Computed values

[PBEsol] rocksalt LiH, (111) in-plane biaxial strain of -2% (remark: without LO-TO splitting): top optical phonon = 669 cm⁻¹ [lab value: unstrained LiH (Fm-3m): highest zone-centre phonon = 592.4 cm⁻¹]
[CHGNet 0.3.0 (machine-learned potential)] C (Cmcm) (remark: without LO-TO splitting): top optical phonon = 1204 cm⁻¹ [lab value: C (diamond, Fd-3m): highest zone-centre phonon = 1332 cm⁻¹ (single crystal, Raman)]
[PBE] antiperovskite Sr₃SnO, uniaxial strain ε = -1% along [110] (remark: without LO-TO splitting): top optical phonon = 244 cm⁻¹
[GFN1-xTB (tight binding)] NbSe₂, 2D slab, biaxial strain ε∥ = +0.5% (remark: without LO-TO splitting): top optical phonon = 262 cm⁻¹